Relaxed structures from a DFT study of Rh on Ge's site in GeO2 (P3121)

They can include metastable forms and reference structures, such as a clean host or a free molecule. Learned potentials proposed many of the starting structures, and made any amorphous part.

A periodic cell (Ge23O48Rh, charge +4, net moment 1 μB), relaxed in HSE06 with forces of up to 0.32 eV/Å left:
72
Lattice="-4.9875 -8.6387 0 -9.9751 0 0 0 0 -11.3487" pbc="T T T"
Ge -11.083 -1.928 -11.252
O -6.898 -0.336 -11.005
O -9.238 -4.703 -10.85
O -1.838 -0.409 -10.834
O -4.054 -4.612 -10.732
Rh -11.516 -7.364 -10.203
O -8.951 -7.369 -10.05
O -6.258 -2.924 -9.967
O -11.065 -2.887 -9.785
O -14.092 -7.981 -9.683
Ge -5.248 -4.253 -9.47
Ge -2.847 0.001 -9.468
Ge -10.114 -4.266 -9.419
O -9.015 -0.451 -9.272
O -6.242 -5.613 -9.054
O -11.177 -5.676 -9.009
O -3.853 -1.303 -8.951
O -11.5 -8.092 -8.524
O -6.857 -8.145 -8.121
O -4.301 -3.91 -8.061
O -9.125 -4.211 -7.997
Ge -6.143 -6.637 -7.646
Ge -3.68 -2.366 -7.578
Ge -11.072 -6.659 -7.488
O -4.513 -6.886 -7.099
O -2.039 -2.616 -7.068
O -9.481 -7.004 -6.957
Ge -8.654 -3.339 -6.594
O -6.972 -3.046 -6.595
O -12.011 -6.06 -6.209
O -6.978 -5.979 -6.243
O -4.505 -1.688 -6.203
O -9.523 -1.93 -6.147
Ge -3.695 -6.306 -5.687
Ge -1.239 -1.951 -5.69
Ge -8.537 -6.373 -5.644
Ge -6.033 -2.038 -5.497
O -9.152 -4.656 -5.266
O -6.795 -0.506 -5.213
O -1.766 -0.384 -5.18
O -4.187 -4.757 -5.056
O -13.772 -7.376 -4.324
O -11.335 -3.038 -4.315
O -8.707 -7.314 -4.205
O -5.96 -2.91 -3.972
Ge -10.232 -4.238 -3.79
Ge -7.768 -0.058 -3.84
Ge -2.713 -0.054 -3.762
Ge -5.174 -4.414 -3.688
O -11.169 -5.646 -3.397
O -8.761 -1.365 -3.288
O -3.645 -1.445 -3.263
O -6.302 -5.626 -3.223
O -11.701 -8.262 -2.503
O -6.724 -8.311 -2.372
O -9.22 -3.924 -2.436
O -4.067 -4.109 -2.167
Ge -11.02 -6.749 -2.071
Ge -6.18 -6.752 -1.889
Ge -8.634 -2.369 -1.874
Ge -3.546 -2.345 -1.794
O -4.497 -6.798 -1.405
O -9.484 -6.963 -1.339
O -7.009 -2.645 -1.334
O -2.005 -2.784 -1.152
Ge -3.67 -5.411 -0.828
O -11.991 -6.115 -0.63
O -6.962 -6.068 -0.495
O -9.49 -1.689 -0.525
O -4.512 -1.659 -0.547
Ge -8.602 -6.233 -0.015
Ge -6.146 -1.925 -0.026

A periodic cell (Ge23O48Rh, charge +5), relaxed in DD-RSH-CAM with forces of up to 0.12 eV/Å left:
72
Lattice="-4.9875 -8.6387 0 -9.9751 0 0 0 0 -11.3487" pbc="T T T"
Ge -8.61 -6.343 -11.273
Ge -10.913 -2.138 -11.322
O -4.616 -4.238 -11.147
O -1.506 -0.582 -10.86
O -12.757 -7.977 -10.731
O -9.201 -4.854 -10.691
O -13.648 -7.513 -10.14
O -8.421 -7.38 -9.904
O -11.121 -3.123 -9.918
O -6.157 -2.779 -9.913
Ge -2.478 -0.103 -9.549
Ge -10.216 -4.478 -9.38
Ge -5.252 -4.165 -9.401
O -6.099 -5.59 -9.048
O -8.928 -1.398 -8.966
O -11.246 -5.816 -8.946
O -3.5 -1.287 -8.899
O -6.247 -8.223 -8.295
O -4.12 -3.886 -8.186
Rh -14.107 -8.589 -8.07
O -9.232 -4.221 -7.976
O -12.085 -8.3 -7.859
Ge -6.158 -6.578 -7.661
Ge -3.583 -2.359 -7.57
Ge -11.198 -6.715 -7.506
O -4.541 -6.876 -7.008
O -9.631 -7.081 -6.948
O -2.046 -2.671 -6.903
Ge -8.704 -3.361 -6.626
O -7.053 -2.982 -6.615
O -7.14 -6.022 -6.411
O -4.599 -1.694 -6.366
O -12.042 -6.03 -6.197
O -9.541 -1.903 -6.242
Ge -8.681 -6.358 -5.738
Ge -3.635 -6.276 -5.579
Ge -6.085 -1.957 -5.585
Ge -1.197 -1.955 -5.614
O -9.162 -4.64 -5.326
O -6.799 -0.447 -5.181
O -1.683 -0.359 -5.239
O -4.268 -4.769 -5.101
O -13.765 -7.43 -4.341
O -8.629 -7.245 -4.298
O -11.167 -2.995 -4.245
O -5.934 -2.8 -4.087
Ge -7.61 -8.563 -3.862
Ge -10.141 -4.27 -3.781
Ge -5.215 -4.291 -3.761
Ge -7.696 -0.011 -3.752
O -10.981 -5.701 -3.431
O -3.506 -1.337 -3.411
O -6.305 -5.489 -3.273
O -8.554 -1.389 -3.205
O -6.696 -8.16 -2.475
O -9.06 -3.965 -2.519
O -11.805 -8.076 -2.396
O -4.059 -3.918 -2.35
Ge -6.229 -6.607 -1.95
Ge -3.38 -2.211 -1.974
Ge -11.089 -6.593 -1.941
Ge -8.449 -2.484 -1.889
O -4.567 -6.574 -1.474
O -6.836 -2.884 -1.408
O -1.901 -2.703 -1.307
O -9.643 -6.984 -1.138
Ge -3.73 -5.175 -1.043
O -12.075 -5.582 -0.879
O -4.439 -1.644 -0.741
O -7.073 -6.021 -0.601
O -9.299 -1.959 -0.502
Ge -5.696 -2.655 -0.207

A periodic cell (Ge23O48Rh, charge +2, net moment 1 μB), relaxed in DD-RSH-CAM with forces of up to 0.26 eV/Å left:
72
Lattice="-4.9875 -8.6387 0 -9.9751 0 0 0 0 -11.3487" pbc="T T T"
Ge -8.579 -6.284 -11.346
Ge -11.053 -1.956 -11.316
O -6.787 -0.442 -10.992
O -9.199 -4.783 -10.783
O -4.198 -4.808 -10.782
O -1.67 -0.452 -10.747
O -8.724 -7.385 -10.034
O -6.17 -2.962 -10.032
O -13.486 -7.277 -9.896
O -11.112 -3.004 -9.945
Ge -10.191 -4.354 -9.461
Ge -5.22 -4.318 -9.49
Ge -2.721 -0.004 -9.461
Rh -7.579 -0.185 -9.441
O -9.014 -1 -9.056
O -11.236 -5.627 -8.958
O -6.231 -5.597 -8.97
O -3.748 -1.277 -8.941
O -11.615 -8.247 -8.088
O -6.792 -8.149 -8.088
O -9.212 -4.046 -8.064
O -4.309 -3.853 -8.116
Ge -11.17 -6.601 -7.564
Ge -6.149 -6.637 -7.607
Ge -3.721 -2.337 -7.589
O -9.589 -6.883 -6.974
O -4.575 -6.882 -6.989
O -2.143 -2.56 -6.964
O -7.153 -2.831 -6.719
Ge -8.78 -3.289 -6.621
O -12.074 -6.018 -6.254
O -7.075 -5.937 -6.316
O -4.649 -1.689 -6.297
O -9.645 -1.926 -6.097
Ge -8.618 -6.291 -5.711
Ge -3.702 -6.236 -5.66
Ge -6.157 -1.988 -5.567
Ge -1.327 -1.909 -5.615
O -9.206 -4.584 -5.317
O -6.81 -0.461 -5.152
O -4.275 -4.718 -5.118
O -1.815 -0.356 -5.116
O -13.698 -7.289 -4.307
O -8.676 -7.184 -4.27
O -11.35 -3.029 -4.294
O -6.16 -2.973 -4.166
Ge -12.706 -8.583 -3.785
Ge -10.245 -4.215 -3.794
Ge -7.71 -8.52 -3.725
Ge -5.154 -4.285 -3.703
O -11.045 -5.647 -3.375
O -6.119 -5.585 -3.158
O -8.718 -1.216 -3.216
O -3.69 -1.207 -3.236
O -9.165 -3.81 -2.55
O -11.671 -8.147 -2.483
O -6.715 -8.135 -2.395
O -4.122 -3.826 -2.412
Ge -11.029 -6.651 -1.958
Ge -8.591 -2.316 -1.911
Ge -3.535 -2.297 -1.913
Ge -6.061 -6.658 -1.818
O -9.44 -6.87 -1.369
O -6.974 -2.604 -1.406
O -1.945 -2.539 -1.328
O -4.476 -6.983 -1.243
O -11.939 -5.992 -0.65
O -4.453 -1.686 -0.582
O -6.962 -6.03 -0.498
O -9.432 -1.782 -0.514
Ge -6.045 -2.021 -0.112
Ge -13.497 -6.28 -0.007

A periodic cell (Ge23O48Rh, charge +3, atomic moments summing to 1.8 μB), relaxed in r2SCAN with forces of up to 0.40 eV/Å left:
72
Lattice="-4.9875 -8.6387 0 -9.9751 0 0 0 0 -11.3487" pbc="T T T"
Ge -8.573 -6.248 -11.328
Ge -11.034 -1.915 -11.315
O -6.794 -0.384 -10.953
O -9.223 -4.679 -10.859
O -4.198 -4.586 -10.797
O -1.65 -0.336 -10.813
O -8.795 -7.329 -9.952
O -13.609 -7.176 -10.033
O -11.2 -2.935 -9.873
O -6.281 -2.898 -9.91
Ge -10.235 -4.34 -9.466
Rh -7.813 -0.06 -9.491
Ge -2.75 -0.011 -9.461
Ge -5.294 -4.291 -9.418
O -11.316 -5.689 -9.034
O -6.284 -5.685 -9.032
O -3.805 -1.345 -9.012
O -9.015 -1.143 -9.02
O -11.758 -8.275 -8.087
O -6.753 -8.275 -8.034
O -9.208 -4.196 -8.036
O -4.329 -3.944 -7.997
Ge -6.118 -6.699 -7.59
Ge -11.119 -6.602 -7.552
Ge -3.681 -2.364 -7.576
O -4.439 -6.905 -7.088
O -9.498 -7.022 -7.036
O -2.026 -2.623 -7.043
O -7.031 -2.854 -6.816
Ge -8.71 -3.281 -6.646
O -11.961 -5.966 -6.17
O -6.986 -5.943 -6.239
O -4.532 -1.59 -6.238
O -9.529 -1.834 -6.115
Ge -8.597 -6.33 -5.689
Ge -3.669 -6.194 -5.657
Ge -1.269 -1.873 -5.651
Ge -6.112 -1.94 -5.578
O -9.174 -4.59 -5.306
O -4.275 -4.621 -5.168
O -6.825 -0.366 -5.222
O -1.797 -0.272 -5.181
O -11.381 -2.979 -4.262
O -13.782 -7.242 -4.243
O -8.775 -7.21 -4.196
O -6.226 -2.901 -4.105
Ge -12.755 -8.596 -3.783
Ge -10.255 -4.22 -3.788
Ge -7.742 -8.577 -3.725
Ge -5.212 -4.285 -3.706
O -11.133 -5.687 -3.435
O -6.249 -5.633 -3.267
O -8.801 -1.284 -3.257
O -3.755 -1.319 -3.302
O -9.162 -3.93 -2.456
O -11.715 -8.239 -2.384
O -6.719 -8.26 -2.332
O -4.155 -3.96 -2.315
Ge -10.994 -6.687 -1.98
Ge -6.117 -6.681 -1.859
Ge -8.57 -2.365 -1.887
Ge -3.518 -2.365 -1.903
O -9.367 -6.955 -1.397
O -6.89 -2.659 -1.425
O -1.858 -2.614 -1.377
O -4.432 -6.958 -1.344
O -11.843 -5.885 -0.618
O -6.901 -5.969 -0.455
O -4.369 -1.656 -0.499
O -9.334 -1.732 -0.422
Ge -3.539 -6.021 -0.174
Ge -6.012 -2.026 -0.062

A periodic cell (Ge23O48Rh, charge +2, atomic moments summing to 0.9 μB), relaxed in r2SCAN with forces of up to 0.13 eV/Å left:
72
Lattice="-4.9875 -8.6387 0 -9.9751 0 0 0 0 -11.3487" pbc="T T T"
Ge -11.046 -1.919 -11.326
O -6.842 -0.358 -10.977
O -9.201 -4.674 -10.863
O -4.2 -4.712 -10.829
O -1.669 -0.345 -10.817
O -8.798 -7.324 -9.974
O -11.219 -2.957 -9.898
O -6.252 -2.911 -9.935
O -13.489 -7.203 -9.835
Ge -10.231 -4.344 -9.478
Ge -5.267 -4.32 -9.473
Ge -2.757 -0.001 -9.465
Rh -7.78 -0.233 -9.396
O -11.302 -5.681 -9.033
O -6.292 -5.673 -9.021
O -3.811 -1.336 -9.015
O -9.098 -1.206 -9.036
O -9.191 -4.156 -8.06
O -11.685 -8.336 -8.039
O -6.783 -8.258 -8.025
O -4.309 -3.955 -8.04
Ge -6.121 -6.69 -7.588
Ge -11.153 -6.646 -7.579
Ge -3.686 -2.374 -7.595
O -9.509 -6.991 -7.051
O -4.467 -6.935 -7.044
O -2.031 -2.604 -7.045
O -7.057 -2.817 -6.831
Ge -8.735 -3.256 -6.655
O -11.968 -5.961 -6.192
O -6.995 -5.92 -6.242
O -4.533 -1.62 -6.241
O -9.547 -1.816 -6.095
Ge -8.613 -6.303 -5.711
Ge -3.665 -6.189 -5.655
Ge -6.125 -1.925 -5.588
Ge -1.289 -1.853 -5.645
O -9.197 -4.563 -5.325
O -4.286 -4.614 -5.186
O -6.812 -0.348 -5.22
O -1.816 -0.252 -5.175
O -11.402 -2.967 -4.263
O -13.766 -7.222 -4.231
O -8.78 -7.176 -4.211
O -6.254 -2.911 -4.133
Ge -12.737 -8.573 -3.778
Ge -10.272 -4.207 -3.789
Ge -7.751 -8.536 -3.713
Ge -5.216 -4.276 -3.717
O -11.148 -5.666 -3.418
O -8.787 -1.265 -3.269
O -3.77 -1.274 -3.292
O -6.226 -5.635 -3.25
O -9.159 -3.908 -2.479
O -11.668 -8.235 -2.41
O -4.154 -3.928 -2.351
O -6.713 -8.236 -2.333
Ge -11.002 -6.672 -1.958
Ge -8.562 -2.347 -1.899
Ge -3.54 -2.343 -1.903
Ge -6.05 -6.68 -1.838
O -9.346 -6.917 -1.432
O -6.888 -2.642 -1.426
O -1.873 -2.59 -1.399
O -4.391 -7.013 -1.328
O -11.842 -5.924 -0.587
O -4.38 -1.641 -0.499
O -6.875 -5.975 -0.449
O -9.353 -1.74 -0.443
Ge -6.039 -1.956 -0.057
Ge -13.476 -6.23 -0.034
Ge -8.555 -6.241 0

A periodic cell (Ge23O48Rh, charge +1), relaxed in r2SCAN with forces of up to 0.27 eV/Å left:
72
Lattice="-4.9875 -8.6387 0 -9.9751 0 0 0 0 -11.3487" pbc="T T T"
Ge -13.515 -6.351 -11.305
O -6.825 -0.447 -11.044
O -9.233 -4.7 -10.898
O -1.718 -0.339 -10.854
O -4.206 -4.796 -10.802
O -8.808 -7.325 -9.968
O -11.274 -2.966 -9.955
O -6.254 -2.986 -9.979
O -13.685 -7.422 -9.863
Ge -7.744 -8.635 -9.461
Ge -10.259 -4.329 -9.52
Ge -5.246 -4.354 -9.445
Rh -7.551 -0.229 -9.389
O -6.303 -5.667 -8.952
O -11.317 -5.633 -8.978
O -3.796 -1.343 -9
O -8.992 -1.185 -8.779
O -9.233 -3.988 -8.112
O -11.48 -8.284 -8.048
O -6.775 -8.274 -8.029
O -4.263 -3.953 -8.039
Ge -3.617 -2.382 -7.581
Ge -6.105 -6.723 -7.544
Ge -11.043 -6.589 -7.531
Ge -8.677 -2.461 -7.482
O -4.428 -6.966 -7.061
O -9.376 -6.86 -7.08
O -1.95 -2.619 -7.067
O -6.956 -2.528 -7.148
O -4.453 -1.668 -6.196
O -11.927 -6.027 -6.136
O -6.894 -5.983 -6.141
O -9.457 -1.769 -6.078
Ge -3.635 -6.254 -5.652
Ge -6.116 -1.925 -5.693
Ge -8.567 -6.199 -5.646
Ge -1.185 -1.933 -5.632
O -4.234 -4.67 -5.19
O -9.264 -4.644 -5.198
O -6.788 -0.37 -5.215
O -1.749 -0.333 -5.18
O -8.787 -7.26 -4.258
O -6.322 -3.016 -4.323
O -13.776 -7.298 -4.24
O -11.357 -3.001 -4.24
Ge -7.736 -8.585 -3.772
Ge -10.277 -4.316 -3.778
Ge -5.248 -4.311 -3.788
Ge -7.755 -0.007 -3.779
O -11.292 -5.667 -3.291
O -6.247 -5.659 -3.267
O -8.804 -1.326 -3.273
O -3.787 -1.297 -3.326
O -11.684 -8.31 -2.402
O -6.723 -8.266 -2.364
O -9.254 -3.971 -2.384
O -4.228 -3.928 -2.395
Ge -3.546 -2.372 -1.953
Ge -11.054 -6.74 -1.911
Ge -6.063 -6.713 -1.862
Ge -8.609 -2.413 -1.899
O -6.916 -2.707 -1.476
O -9.376 -6.967 -1.433
O -1.885 -2.602 -1.426
O -4.405 -7.021 -1.342
O -11.852 -6.101 -0.462
O -6.897 -6.009 -0.469
O -4.385 -1.705 -0.532
O -9.368 -1.742 -0.445
Ge -6.043 -2.048 -0.109
Ge -8.578 -6.268 -0.02
Ge -11.07 -1.904 -0.01
